DFT results

Task: estimate the DFT (PBE) result for Al2B2PN3 (P3m1).
Answer: hole mass (harmonic mean over directions) 0.391 m_e

Task: estimate the revPBE+D3(BJ) result for a Zn substitutional on Ga (site 2 of 5) in As6Ga5In (P3m1, trigonal) (1-in-20 replacement) (remark: doubtful: it includes the strain energy of another functional's geometry).
Answer: substitution energy 0.59 eV

Q: What does rev-vdW-DF2 give for an isolated sheet of AgBiClP (R3m, rhombohedral) (thickness 1 layer) (remark: doubtful)?
A: The ionization potential is 4.16 eV.

Task: estimate the HSE06@PBE result for OZn(10-10) surface (t_film = 11.2 Å).
Answer: ionization potential 7.31 eV
As measured, it has an ionisation energy of 8 eV ((10-10) face).

Q: What does r2SCAN meta-GGA give for ordered Sn0.5Ge0.5N(010) surface (Ima2, orthorhombic) (t_film = 3.8 Å)?
A: The ionization potential is 5.15 eV.

Task: estimate the PBEsol+D3 result for an isolated sheet of InTe (P63/mmc, hexagonal) (2 monolayers).
Answer: electron affinity 3.92 eV

Task: estimate the revPBE result for B5LaP(110) surface (P4mm, tetragonal) (t_film = 11.9 Å) (remark: doubtful: the cells may differ in a second way, such as a distortion that only some of them made, so their differences needn't come from the stated change).
Answer: density of states within about 0.2 eV of the Fermi level 0.120 states/eV per atom

Task: estimate the PBEsol+D3(BJ) result for the (010) surface of Cd2ZnS2Se (Imm2) (18.2 Å film).
Answer: ionization potential 5.78 eV

Q: What does PBE+D3 give for SiS2-type BeBr2?
A: The calculated band gap is 5.37 eV.

Q: What does PBE+D4 give for N substituting for O in SiO2 (I41/amd) (5% N)?
A: The net spin moment of the cell is 1 μB and the largest spin moment on one atom is 0.886 μB.

Task: estimate the DFT (PBE) result for 4H hexagonal Ag(0001) surface (t_film = 12.1 Å).
Answer: mean distance to the nearest neighbour 2.917 Å, distance between the film's outermost nuclei 9.655 Å and shortest distance between two atoms 2.917 Å

Q: What does HSE06@PBE give for a sheet of WSSe (P-3m1) (2 layers)?
A: The calculated smallest direct gap is 2.321 eV.
Experimentally, WSSe (alloy, P63/mmc) has an optical gap of 1.77 eV (1 layer, micro-photoluminescence peak).

Task: estimate the r2SCAN+D3(BJ) result for an isolated sheet of HfSe4W (Cm, monoclinic) (2 monolayers).
Answer: density of states within about 0.2 eV of the Fermi level 0.460 states/eV per atom

Task: estimate the PBE+U result for a Co substitutional on Cr in a sheet of Cl3Cr2F3 (x_Co = 12.5%) (remark: doubtful).
Answer: ionization potential 7.51 eV

Task: estimate the HSE06 hybrid DFT result for AgF2H (R-3m, rhombohedral).
Answer: calculated smallest direct gap 3.714 eV

Q: What does MACE-MPA-0 (machine-learned potential) give for the neutral N vacancy (next to 2 Ge and 1 Si) in ordered Ge1.5Si1.5N4 (P-6, hexagonal) (28-atom simulation cell, with respect to the elemental phases)?
A: The defect formation energy is 2.83 eV.

Task: estimate the MACE-MPA-0+D3(BJ) (machine-learned potential) result for K3Nb2O9Ta (Amm2, orthorhombic).
Answer: volume 13.2 Å³ per atom

Task: estimate the DFT (PBE) result for the neutral Mg vacancy in MgO3Si (R32, rhombohedral) (40-atom supercell).
Answer: mean outward shift of the defect site's first shell of neighbours 0.087 Å and largest shift of a host atom 0.353 Å

Task: estimate the AM05 result for the (11-20) surface of Cd2ZnTe3 (P3m1) (9.1 Å film).
Answer: calculated smallest direct gap 1.629 eV

Q: What does r2SCAN meta-GGA give for rock-salt BaO(001) surface (Fm-3m, cubic) (t_film = 8.4 Å)?
A: The electron affinity is 0.79 eV.
In experiments on BaO (Fm-3m), the electron affinity is 1 eV.

Task: estimate the MS2 result for the (110) surface of zinc-blende GaN (F-43m) (11.1 Å film).
Answer: electron affinity 4.15 eV
In experiments on GaN (wurtzite, P63mc), the electron affinity is 4.1 eV (298 K).

Task: estimate the r2SCAN meta-GGA result for Ge2Mn6SiSn3Y (P-6m2, hexagonal).
Answer: net moment 1.07 μB per atom

Task: estimate the SevenNet-l3i5 (machine-learned potential) result for the neutral Ge vacancy (site 5 of 6) in Ge6Si5Sn (Pm, monoclinic) (24-atom simulation cell, with respect to the elemental phases).
Answer: defect formation energy 2.61 eV

Task: estimate the HSE06 hybrid DFT result for Al2B3P5 (Cm, monoclinic).
Answer: calculated widest gap near the Fermi level 1.040 eV and calculated gap between filled and empty levels 1.040 eV

Q: What does DFT (PBE) give for ordered CaMg0.5Cd0.5F4 (Pmm2, orthorhombic)?
A: The volume is 13.0 Å³ per atom.

Q: What does DFT-LDA give for an O substitutional on N (site 1 of 2) in beta-N4Si3 (1-in-16 replacement) (remark: doubtful: it includes the strain energy of another functional's geometry)?
A: The substitution energy is 1.45 eV.

Q: What does vdW-DF-cx give for CdCl2-type I2Ni?
A: The largest spin moment on one atom is 1.192 μB.
As measured, it has an ordered moment of 1.6 μB (for Ni, at 4.2 K).

Task: estimate the PET-OMat-S (machine-learned potential) result for the neutral Au vacancy in AuGaSb2Te5 (P3m1, trigonal) (36-atom simulation cell, with respect to the elemental phases) (remark: doubtful: it includes the strain energy of another functional's geometry).
Answer: defect formation energy 0.27 eV

Task: estimate the DFT (PBEsol) result for ordered In0.2Al0.8Sb(11-20) surface (R3m, rhombohedral) (t_film = 8.8 Å).
Answer: surface energy 0.56 J/m²

Task: estimate the rev-vdW-DF2 result for the neutral Se vacancy in MoSeTe (P-3m1, trigonal) ((0001) biaxial strain ε = +1.2% (indexed on the ordered crystal's axes), 24 atoms per cell).
Answer: mean outward shift of the defect site's first shell of neighbours -0.025 Å and largest shift of a host atom 0.043 Å

Task: estimate the r2SCAN meta-GGA result for Ge substituting for In (site 3 of 5) in In5AlN2Sb4 (Pm) (10% Ge).
Answer: lattice constant a 7.311 Å, lattice constant b 4.215 Å, lattice constant c 10.17 Å, mean distance from the doped site to its nearest neighbour 1.923 Å and change in volume per atom -0.689 %

Q: What does DFT (PBE) give for the (110) surface of L10 FePt (P4/mmm) (9.5 Å film)?
A: The net moment is 1.67 μB per atom.